Within PBEsol, Hf2N2Se (C2/m) is found to have a volume per atom of 14.7 Å³ per atom.
Within r2SCAN+rVV10, CdSn2I6 (C2/m) (-0.5% uniaxial deformation along [100]) is found to have a volume per atom of 39.2 Å³ per atom.
Au2InSn (Pm) was studied in MACE-MPA-0 (machine-learned potential), where its volume per atom equals 22.3 Å³ per atom.
ZnSiN2 (I-42d) was studied in PET-MAD-S 1.6 (machine-learned potential), where its volume per atom equals 10.2 Å³ per atom.
GaAl2N2P (Cm) (+2.4% (100) biaxial strain) was studied in PBEsol, where its volume per atom equals 13.9 Å³ per atom.
Ge5Si2C (Cmm2) (at 4 GPa) was studied in AM05, where its volume per atom equals 18.2 Å³ per atom.
MoPt2 (Fd-3m) was studied in MS2, where its volume per atom equals 15.7 Å³ per atom. When MoPt2 (Immm) is measured, the volume is 15.06 Å³/atom (diffraction).
Ti4MoCo3 (P4/mmm) was studied in MS0, where its volume per atom equals 13.6 Å³ per atom.
Within PBEsol, Li2HgSiSSe3 (Cm) is found to have a volume per atom of 22.6 Å³ per atom.
TaNbCSe2 (P3m1) was studied in r2SCAN+D3(BJ), where its volume per atom equals 17.2 Å³ per atom.
Within r2SCAN+SOC, In3Bi2 (P-3m1) is found to have a volume per atom of 33.2 Å³ per atom.
Within r2SCAN-L, Ta3RuN4 (P-3m1) is found to have a volume per atom of 10.7 Å³ per atom.
Sr2CaIn3Bi6 (C2/m) was studied in PBEsol, where its volume per atom equals 29.5 Å³ per atom.
Within HSE06, BaIr2Cu (R3m) is found to have a volume per atom of 22.5 Å³ per atom.
α-CO was studied in vdW-DF3-opt2, where its volume per atom equals 20.1 Å³ per atom.
Within PBEsol, MgSeO4 (I-4) is found to have a volume per atom of 18.8 Å³ per atom.